Calculated properties

Compound, Space group, Case, measured, Theory, Remark, Result
YLa3O, Pm-3m, at 1.5 GPa, -, r²SCAN, -, average DOS within approximately ±0.2 eV of the Fermi level 0.773 states/eV per atom
CS14, R-3m, -, -, HSE06+D3, without LO-TO splitting, ω_max(Γ) 1569 cm^-1
rock-salt TiC, Fm-3m, -0.75% uniaxial strain along [001], -, GGA-PBEsol, without LO-TO splitting, ω_max(Γ) 560 cm^-1
Zr6AgIn, Pm-3, -, -, GGA-PBEsol, -, "ν_VRH 0.284; speed of sound (longitudinal, polycrystalline) 4.920 km/s; polycrystalline shear wave velocity 2.702 km/s; Debye temperature Θ_D from the average sound velocity 325.0 K"
ZrYP2, P4/mmm, -, -, MACE-MPA-0 (machine-learned potential), -, min. optical phonon freq. at Γ (imag. as negative) 100.7 cm^-1
SnNi5, Cmmm, -, -, GGA-PBEsol, -, bulk modulus K 202 GPa
Ga6N2P3As, P3m1, -, -, DFT-LDA, -, average DOS within approximately ±0.4 eV of the Fermi level 0.066 states/eV per atom
body-centered tetragonal ZnO, -, +1.6% uniaxial strain along [001], unstrained ZnO (P63mc): band gap = 3.2 eV (bulk), evGW0@r2SCAN, -, theoretical energy gap 2.77 eV
MgPb3S2Se2, R-3m, -, -, r²SCAN, -, formation energy -0.86 eV/atom
ordered In0.75Ga0.25N, Pm, -, -, GGA-PBEsol, -, formation energy -0.11 eV/atom
ordered In0.8Al0.2Sb0.6As0.4, Imm2, -, -, SevenNet-0 (machine-learned potential), -, bulk modulus K 42 GPa
RuScBa2O6, Fm-3m, -, -, HSEsol, not the ground state, min. optical phonon freq. at Γ (imag. as negative) 124.1 cm^-1
MoZr2TiN4, Pmm2, -, -, PET-OMat-S (machine-learned potential), -, formation energy -1.38 eV/atom
NbAsS, Immm, "+3% uniaxial strain along [001], other dimensions held", -, r²SCAN, without LO-TO splitting, ω_max(Γ) 302 cm^-1
MAX-phase Nb2GeC, -, -, -, MS0, -, average DOS within approximately ±0.2 eV of the Fermi level 0.340 states/eV per atom
AgCaAsO4, I-4, -, -, AM05, -, harmonic mean of the directional hole effective masses 4.665 m_0
ordered Mg0.2Cd0.8S, R3m, -, -, vdW-DF2, -, theoretical energy gap 0.93 eV
Pd3Ag2AuO6, P2/m, -, -, r²SCAN, -, formation energy -0.39 eV/atom
LuRu3B2, P6/mmm, -, -, optB88-vdW, -, average DOS within approximately ±0.2 eV of the Fermi level 0.612 states/eV per atom
Cd3Sr2O5, Cmmm, -, -, PBEsol+U, -, theoretical energy gap 0.00 eV
chalcopyrite In0.5Ga0.5P, I-42d, -, -, MACE-MPA-0 (machine-learned potential), -, volume 23.7 A^3/atom
CdLaMg2P3, P6_3/mmc, on the lattice of Mg2LaZnP3, -, PET-MAD-S 1.6 (machine-learned potential), -, min. optical phonon freq. at Γ (imag. as negative) -49.33 cm^-1
ordered HgSe0.5S0.25Te0.25, Amm2, -, -, BEEF-vdW, -, volume 32.5 A^3/atom
ordered Sc0.5In0.5N, R-3m, at 9 GPa, -, HSE, -, theoretical energy gap 3.09 eV
SnPb3Te4, P4/mmm, -, -, MACE-MPA-0 (machine-learned potential), -, volume 34.8 A^3/atom
In5AlP4Sb2, P3m1, -, -, DFT-LDA, -, volume 26.8 A^3/atom
MoIrRuNb, Pmmm, on the lattice of NbRuIrCo, -, vdW-DF3-opt2, -, average DOS within approximately ±0.2 eV of the Fermi level 0.915 states/eV per atom; Fermi velocity averaged over the Fermi surface 5.981 10⁵ m/s
2H-CuAlO2, P63/mmc, -, -, HSE, -, theoretical energy gap 3.53 eV
AgHTe, P2_1/m, -, -, optB88-vdW, -, volume 21.1 A^3/atom
InAu3, P4/mmm, -, InAu3 (Pmmn): volume = 17.98 Å³/atom (diffraction), HSE, -, volume 18.9 A^3/atom
B2CTe, I-42d, -, -, HSE, -, theoretical smallest direct gap 0.980 eV
MgBaCs2I2Br4, I4/mmm, -, -, HSE, -, electron effective mass 0.31 m_0